Computed values

Compound; Space group; Case; measured; Method; Bulk modulus [GPa]
GaAgTe2; P-4m2; -; GaAgTe2 (I-42d): bulk modulus 41.21 GPa (powder); optB86b-vdW; 45
Pb5Sn3; P4/mmm; -; -; PET-OMat-S (machine-learned potential); 38
SnSi4; I4_1/amd; lattice parameters set to GeSi4 values; -; DFT-r2SCAN; 122
B6PAs3Sb2; P3m1; -; -; DFT-PBEsol; 129